We ran PBE0 on kalininite (ZnCr₂S₄) (uniaxial strain ε = -1.5% along [001]) and found that its largest spin moment on one atom is 2.828 μB. We ran HSE06@PBE on a sheet of WMoTe4 and found that its electron affinity is 3.4 eV. We ran GGA-PBEsol on Ba₃HfTi₂O₉ in P4/mmm (under +4.5% shear between [100] and [001]) and found that its mean distance to the nearest neighbour is 2.150 Å, its shortest distance from Ti to its first shell of neighbours is 1.951 Å and its longest distance from Ti to its first shell of neighbours is 2.032 Å. We ran GGA-PBE on fct CoPt (at 6 gigapascals) and found that its density of states within about 0.2 eV of the Fermi level is 1.041 states/eV per atom, its mean Fermi velocity is 4.031 10⁵ m/s, its spin polarisation near the Fermi level is -60.65 % and its largest spin moment on one atom is 1.816 μB. As measured, CoPt (P4/mmm) has an ordered moment of 1.7 μB (for Co, on a powder). We ran PW91 on MgCu₄S₄Se in R3m and found that its volume is 20 Å³ per atom. We ran HSE06@PBE on InGaO₃ in R3c and found that its theoretical band gap is 3.4 eV. As measured, InGaO3 (β-Ga2O3 type, C2/m) has a band gap of 3.3 eV (approximate). When LaPrCl₆ in P6̄ (+0.8% isotropic strain within the (0001) plane) is calculated with HSE06 hybrid DFT, the magnetic moment is 0.2 μB per atom. When CsCl-type TiAl is calculated with SCAN, the density of states within about 0.2 eV of the Fermi level is 0.966 states/eV per atom, the mean Fermi velocity is 3.114 10⁵ m/s and the energy relative to the CuPt type structure is -89.58 meV/atom.